We ran PET-OMAD-S (machine-learned potential) on zincblende zinc(II) selenide and found that its atomic volume is 22 Å3/atom. As measured, it has a volume of 22.55 Å³/atom (diffraction).